| formula | space group | case | theory | remark | result | experiment |
|---|---|---|---|---|---|---|
| TiWCo₂Si₄ | P2/m | - | PET-OMat-S (machine-learned potential) | - | isotropic shear modulus μ (Hill approximation) 79.04 GPa; Hill-averaged Young's modulus 205.1 GPa; VRH Poisson's ratio 0.297; polycrystalline longitudinal sound velocity 6.142 km/s; polycrystalline shear wave velocity 3.299 km/s; elastic Debye temperature θD 464.0 K | - |
| As₂S₃ | P2₁/m | - | DFT (PBEsol) | - | isotropic shear modulus μ (Hill approximation) 19.04 GPa; Hill-averaged Young's modulus 45.54 GPa; VRH Poisson's ratio 0.196; polycrystalline longitudinal sound velocity 3.627 km/s; polycrystalline shear wave velocity 2.230 km/s | As2S3 (amorphous): shear modulus 6.1 GPa, Poisson's ratio 0.305 (glass), longitudinal speed of sound 2.6 km/s (298 K), transverse speed of sound 1.49 km/s (290 K); As2S3 (amorphous, glass): Young's modulus 16 GPa |
| Nb | - | - | HSE06 hybrid DFT | doubtful | isotropic shear modulus μ (Hill approximation) 22.20 GPa; VRH Poisson's ratio 0.442; polycrystalline longitudinal sound velocity 4.962 km/s; polycrystalline shear wave velocity 1.598 km/s; elastic Debye temperature θD 207.7 K | shear modulus 37.5 GPa (bcc), Poisson's ratio 0.397 (bcc), longitudinal speed of sound 4.92 km/s (polycrystal, 293 K), transverse speed of sound 2092 m/s (293 K), Debye temperature 275 K (low-temperature value) |
| BeCdHgTe3 | Cm | - | PET-MAD-S 1.6 (machine-learned potential) | - | isotropic shear modulus μ (Hill approximation) 18.96 GPa; Hill-averaged Young's modulus 49.66 GPa; VRH Poisson's ratio 0.309; polycrystalline longitudinal sound velocity 3.276 km/s; polycrystalline shear wave velocity 1.721 km/s; elastic Debye temperature θD 183.5 K | - |
| Cd₈S₅Se₂Te | P3m1 | - | Stillinger-Weber (force field) | - | isotropic shear modulus μ (Hill approximation) 34.39 GPa; Hill-averaged Young's modulus 85.90 GPa; elastic tensor component C11 104.6 GPa; elastic tensor component C12 35.09 GPa; elastic tensor component C13 31.02 GPa; elastic tensor component C33 109.5 GPa | - |
| Co₃Si | Cmcm | - | PET-OMat-S (machine-learned potential) | - | isotropic shear modulus μ (Hill approximation) 103.0 GPa; Hill-averaged Young's modulus 265.3 GPa; VRH Poisson's ratio 0.287; polycrystalline longitudinal sound velocity 6.594 km/s; polycrystalline shear wave velocity 3.603 km/s; elastic Debye temperature θD 542.6 K | - |
| NaCuFeTeSe | P3m1 | - | PET-OMat-S (machine-learned potential) | - | isotropic shear modulus μ (Hill approximation) 15.96 GPa; Hill-averaged Young's modulus 41.74 GPa; elastic tensor component C11 63.65 GPa; elastic tensor component C12 27.27 GPa; elastic tensor component C13 22.51 GPa; elastic tensor component C33 55.43 GPa | - |
| RbPbBi | P6₃mc | - | PET-MAD-S 1.6+D3(BJ) (machine-learned potential) | - | isotropic shear modulus μ (Hill approximation) 12.16 GPa; Hill-averaged Young's modulus 30.59 GPa; elastic tensor component C11 34.11 GPa; elastic tensor component C12 13.92 GPa; elastic tensor component C13 14.64 GPa; elastic tensor component C33 34.56 GPa | - |
| NpAlGa | P3m1 | - | PET-OMat-S (machine-learned potential) | - | isotropic shear modulus μ (Hill approximation) 44.38 GPa; Hill-averaged Young's modulus 112.7 GPa; highest zone-center phonon frequency of the computed cell 287.3 1/cm; total energy minus that of the P6/mmm configuration in which 20% of pairs are unlike -2.985 meV per atom; VRH Poisson's ratio 0.270; polycrystalline longitudinal sound velocity 3.800 km/s | - |
| Ni3Ag | Pm-3m | - | EAM (force field) | - | isotropic shear modulus μ (Hill approximation) 36.93 GPa; Hill-averaged Young's modulus 100.7 GPa; elastic tensor component C11 148.1 GPa; elastic tensor component C12 109.5 GPa; elastic tensor component C44 56.87 GPa; VRH Poisson's ratio 0.363 | - |
| imiterite (Ag₂HgS₂) | P2₁/c | - | r2SCAN meta-GGA | - | isotropic shear modulus μ (Hill approximation) 13.51 GPa; Hill-averaged Young's modulus 37.68 GPa; VRH Poisson's ratio 0.395; polycrystalline longitudinal sound velocity 3.179 km/s; polycrystalline shear wave velocity 1.326 km/s | - |
| Ge₅Si₅C₂ | Cm | - | PET-OMat-S (machine-learned potential) | - | isotropic shear modulus μ (Hill approximation) 53.15 GPa; Hill-averaged Young's modulus 132.8 GPa; VRH Poisson's ratio 0.249; empirically predicted hardness HV 8.025 GPa; polycrystalline longitudinal sound velocity 6.241 km/s; polycrystalline shear wave velocity 3.606 km/s | - |
| Ca3ZnO | Pm-3m | - | optB86b-vdW | doubtful | isotropic shear modulus μ (Hill approximation) 36.32 GPa; Hill-averaged Young's modulus 88.10 GPa; elastic tensor component C11 90.70 GPa; elastic tensor component C12 31.36 GPa; VRH Poisson's ratio 0.213; polycrystalline longitudinal sound velocity 5.701 km/s | - |
| Cs₂NaIrO₆ | Fm-3m | - | MACE-MPA-0 (machine-learned potential) | - | isotropic shear modulus μ (Hill approximation) 11.29 GPa; Hill-averaged Young's modulus 31.16 GPa; elastic tensor component C11 51.65 GPa; elastic tensor component C12 39.03 GPa; elastic tensor component C44 16.67 GPa; VRH Poisson's ratio 0.380 | - |
| TaRuCoCu | Pmmm | - | MACE-MPA-0 (machine-learned potential) | - | isotropic shear modulus μ (Hill approximation) 91.60 GPa; Hill-averaged Young's modulus 244.6 GPa; VRH Poisson's ratio 0.335; polycrystalline longitudinal sound velocity 5.426 km/s; polycrystalline shear wave velocity 2.703 km/s; elastic Debye temperature θD 380.2 K | - |
| W₂Mn₃Co | R-3m | - | SevenNet-0 (machine-learned potential) | - | isotropic shear modulus μ (Hill approximation) 48.93 GPa; Hill-averaged Young's modulus 138.4 GPa; elastic tensor component C11 349.5 GPa; elastic tensor component C12 242.0 GPa; elastic tensor component C13 225.2 GPa; elastic tensor component C33 338.2 GPa | - |
| KCuH₃ | I4/mmm | with the lattice vectors of KAuH₃ | DFT (PBEsol) | - | isotropic shear modulus μ (Hill approximation) 9.25 GPa; Hill-averaged Young's modulus 19.76 GPa; elastic tensor component C11 21.93 GPa; elastic tensor component C12 -6.98 GPa; elastic tensor component C13 4.91 GPa | - |
| zircon-type ZrSiO₄ | - | - | SevenNet-0 (machine-learned potential) | - | isotropic shear modulus μ (Hill approximation) 90.50 GPa; Hill-averaged Young's modulus 236.3 GPa; elastic tensor component C11 368.3 GPa; elastic tensor component C12 65.08 GPa; elastic tensor component C13 136.4 GPa; elastic tensor component C33 434.9 GPa | shear modulus 108.92 GPa (zircon, single crystal, 298 K, Hill average from single-crystal elastic constants, ultrasonic pulse), Young's modulus 206 GPa (zircon), C11 426.8 GPa (single crystal, 295 K, adiabatic), C12 75.3 GPa (zircon, 293 K, resonant ultrasound spectroscopy), C13 150.2 GPa (zircon), C33 490 GPa (zircon) |
| V₅CuSi₂ | P-4m2 | - | PET-OMat-S (machine-learned potential) | - | isotropic shear modulus μ (Hill approximation) 58.73 GPa; Hill-averaged Young's modulus 157.8 GPa; elastic tensor component C11 233.2 GPa; elastic tensor component C12 169.8 GPa; elastic tensor component C13 98.05 GPa; elastic tensor component C33 318.3 GPa | - |
| La₂NSeF | C2/m | - | PET-MAD-S 1.6 (machine-learned potential) | - | isotropic shear modulus μ (Hill approximation) 28.50 GPa; Hill-averaged Young's modulus 74.17 GPa; VRH Poisson's ratio 0.301; polycrystalline longitudinal sound velocity 4.143 km/s; polycrystalline shear wave velocity 2.210 km/s; elastic Debye temperature θD 261.6 K | - |
| HfTa2VO8 | C222 | - | PET-OMat-S (machine-learned potential) | - | isotropic shear modulus μ (Hill approximation) 53.39 GPa; Hill-averaged Young's modulus 143.5 GPa; VRH Poisson's ratio 0.344; polycrystalline longitudinal sound velocity 5.514 km/s; polycrystalline shear wave velocity 2.689 km/s; elastic Debye temperature θD 377.9 K | - |
| CuBSSe | Cc | - | PET-OMAD-S (machine-learned potential) | - | isotropic shear modulus μ (Hill approximation) 56.05 GPa; Hill-averaged Young's modulus 143.5 GPa; VRH Poisson's ratio 0.280; polycrystalline longitudinal sound velocity 5.991 km/s; polycrystalline shear wave velocity 3.313 km/s; elastic Debye temperature θD 444.9 K | - |
| Y3Rh2PtIn3 | P-62m | - | PET-OMat-S (machine-learned potential) | - | isotropic shear modulus μ (Hill approximation) 27.28 GPa; Hill-averaged Young's modulus 74.50 GPa; elastic tensor component C11 130.0 GPa; elastic tensor component C12 85.38 GPa; elastic tensor component C13 78.76 GPa; elastic tensor component C33 99.46 GPa | - |
| CrPt4Au3 | I4/mmm | - | MACE-MPA-0 (machine-learned potential) | - | isotropic shear modulus μ (Hill approximation) 51.46 GPa; Hill-averaged Young's modulus 140.9 GPa; elastic tensor component C11 225.8 GPa; elastic tensor component C12 158.5 GPa; elastic tensor component C13 156.2 GPa; elastic tensor component C33 227.1 GPa | - |